First-principles data

PbGe7 in P3m1 by PET-OMAD-S (machine-learned potential) → average volume per atom 24.9 A^3/atom
Pb2ZrTiO6 in P4mm, +2.4% biaxial strain in the (110) plane by PBEsol → average volume per atom 13.9 A^3/atom
Nb3ReS4Se4 in P3m1, at a pressure of 4 GPa by PBE+D3(BJ) → average volume per atom 18.2 A^3/atom
TiW in Cmmm, uniaxial strain ε = +3% along [010] by EAM (force field) → average volume per atom 17.1 A^3/atom
HgMg2STe2 in P3m1 by PBEsol → average volume per atom 29.9 A^3/atom
Eu2CrGa8 in P4/mmm by PBE+U → average volume per atom 20.7 A^3/atom
IrPt2 in Immm by PET-OMat-S (machine-learned potential) → average volume per atom 15.2 A^3/atom
ordered GaAs0.5Sb0.5 in Pmc2_1, uniaxial strain ε = -1% along [100] by SevenNet-0+D3(BJ) (machine-learned potential) → average volume per atom 25.5 A^3/atom
simple cubic Bi in Pm-3m by r²SCAN → average volume per atom 34.5 A^3/atom [lab value: Bi (R-3m): volume = 35.39 Å³/atom (diffraction)]
MgF2 in Pa-3 by PBE → average volume per atom 10.4 A^3/atom [lab value: MgF2 (P42/mnm): volume = 10.88 Å³/atom (diffraction)]
ordered PbS0.5Se0.5 in R-3m by PET-OMat-S (machine-learned potential) → average volume per atom 28.5 A^3/atom
Si2CGe in Cm, -2% biaxial strain in the (001) plane by PBEsol → average volume per atom 14.7 A^3/atom
ordered GaAs0.875P0.125 in P3m1, (0001) plane strained biaxially by -0.8% by GFN1-xTB (tight binding) → average volume per atom 23.6 A^3/atom
InF3 in P-3m1 by PBEsol (remark: doubtful) → average volume per atom 12.9 A^3/atom [lab value: InF3 (R-3c): volume = 15.19 Å³/atom (diffraction)]
antiperovskite MgCNi3, uniaxial strain ε = +0.8% along [001] by PBE → average volume per atom 11.2 A^3/atom
bcc Fe, (001) plane strained biaxially by +1.5% by EAM (force field) → average volume per atom 11.9 A^3/atom [lab value: unstrained Fe (Im-3m): volume = 11.64 Å³/atom (10 K, diffraction)]
BaAlGeH in P3m1, uniaxial strain ε = -0.75% along [0001] by LDA → average volume per atom 20.0 A^3/atom [lab value: unstrained BaAlGeH (P3m1): volume = 21.32 Å³/atom (300 K, diffraction)]
B20 CoSi in P2_13, uniaxial strain ε = -1% along [001] by MACE-MPA-0 (machine-learned potential) → average volume per atom 10.7 A^3/atom
Lu4PO4Cl in C2/m by SevenNet-0 (machine-learned potential) → average volume per atom 16.6 A^3/atom
BN in Fmm2, uniaxial strain ε = -2% along [010] by rev-vdW-DF2 → average volume per atom 8.8 A^3/atom [lab value: unstrained BN (F-43m): volume = 5.91 Å³/atom (diffraction)]
InGaAlP3 in P3m1 by PBE → average volume per atom 22.8 A^3/atom
Ca2TiSnO6 in P4/mmm by rigid-ion Morse (force field) → average volume per atom 12.2 A^3/atom
cubic Ti2C, (001) plane strained biaxially by -0.5% by PET-OMat-S (machine-learned potential) → average volume per atom 13.4 A^3/atom
CuCo2Ni3 in C2/m by PBEsol → average volume per atom 10.5 A^3/atom